DFT results

Al20Ti36N21 (P-3m1) | r²SCAN, from the Fermi surface | average plasma frequency ωp: 2.95 eV
NaBa2O (Cmme) | r²SCAN+rVV10, from the Fermi surface | average plasma frequency ωp: 2.38 eV
Rh2RuPrB2 (P6222) | r²SCAN+rVV10, from the Fermi surface | average plasma frequency ωp: 3.74 eV
1T-TaS2 | r²SCAN, from the Fermi surface | average plasma frequency ωp: 4.89 eV; vs experiment: TaS2 (P63/mmc): plasma energy 2.98 eV (roughly, in the basal plane, from the integrated optical conductivity, on a single crystal)
Y5Pt3 (P4/ncc) | r²SCAN, from the Fermi surface | average plasma frequency ωp: 2.13 eV
LiScZn4 (Pmmm) | r²SCAN+rVV10, from the Fermi surface | average plasma frequency ωp: 4.65 eV
Mn4AsP3 (Pm) | r²SCAN, from the Fermi surface | average plasma frequency ωp: 2.18 eV
Ru2ReHf3Si3 (Amm2) | r²SCAN+rVV10, from the Fermi surface | average plasma frequency ωp: 3.33 eV
Ba5Ge3 (I4/mcm) | r²SCAN, from the Fermi surface | average plasma frequency ωp: 1.32 eV
BiPdSr (Pnma) | r²SCAN+rVV10, from the Fermi surface | average plasma frequency ωp: 3.22 eV
La2RuI (P63/mmc) | r²SCAN+rVV10, from the Fermi surface | average plasma frequency ωp: 2.95 eV
MoMnGe (F-43m) | r²SCAN, from the Fermi surface | average plasma frequency ωp: 4.30 eV
Mn2Pd4As (I4/mmm) | r²SCAN, from the Fermi surface | average plasma frequency ωp: 3.30 eV
YLiGe (P-62m) | r²SCAN, from the Fermi surface | average plasma frequency ωp: 0.66 eV
Zn2Cr3C (P4132) | r²SCAN, from the Fermi surface | average plasma frequency ωp: 1.74 eV
V4AlC3 MAX phase (P63/mmc) | r²SCAN, from the Fermi surface | average plasma frequency ωp: 2.52 eV
Pd3Ca (Pm-3m) | r²SCAN, from the Fermi surface | average plasma frequency ωp: 4.48 eV
BePd2 (I4/mmm) | r²SCAN, from the Fermi surface | average plasma frequency ωp: 7.16 eV
Cd3Sc (P63/mmc) | r²SCAN, from the Fermi surface | average plasma frequency ωp: 4.49 eV
HgAgY (P-6m2) | r²SCAN+rVV10, from the Fermi surface | average plasma frequency ωp: 4.30 eV
TaSi (Cmcm) | r²SCAN, from the Fermi surface | average plasma frequency ωp: 5.83 eV
Pd4Nb5P4 (I4/m) | r²SCAN+rVV10, from the Fermi surface | average plasma frequency ωp: 2.62 eV
Pt2LaB (P6222) | r²SCAN+rVV10, from the Fermi surface | average plasma frequency ωp: 2.76 eV
Be2Ni3Mg (P4/mmm) | r²SCAN, from the Fermi surface | average plasma frequency ωp: 6.15 eV
LuYB4 (P6/mmm) | r²SCAN, from the Fermi surface | average plasma frequency ωp: 5.34 eV
NbTaB4 (Pmmm) | r²SCAN, from the Fermi surface | average plasma frequency ωp: 8.39 eV
AuSe6Cl2 (P-1) | r²SCAN, from the Fermi surface | average plasma frequency ωp: 2.18 eV
Ga2Zr3 (P4/mbm) | r²SCAN, from the Fermi surface | average plasma frequency ωp: 2.34 eV
AgHoSb2 (P4/nmm) | PBEsol, from the Fermi surface | average plasma frequency ωp: 4.94 eV
AlZnAu2 (Fm-3m) | r²SCAN, from the Fermi surface | average plasma frequency ωp: 9.02 eV
Ta2CSe2 (R-3m) | r²SCAN, from the Fermi surface | average plasma frequency ωp: 2.01 eV
AuMgSb (F-43m) | r²SCAN, from the Fermi surface | average plasma frequency ωp: 2.59 eV